Simulation summary

With revPBE0, we obtain for SrB2PtO6 in R-3 a calculated minimum direct energy gap of 4.995 eV.
With LDA, we obtain for Rb2GeF2Cl4 in I4/mmm a calculated minimum direct energy gap of 2.893 eV.
With r²SCAN+D3(BJ)-ATM, we obtain for titanium dioxide in Pnma a calculated minimum direct energy gap of 2.897 eV. Experimentally, TiO2 (anatase, I41/amd) has a smallest direct gap of 3.98 eV (experiment quoted from earlier work).
With HSE06, we obtain for PtSe6Br2 in P-1 a calculated minimum direct energy gap of 1.931 eV.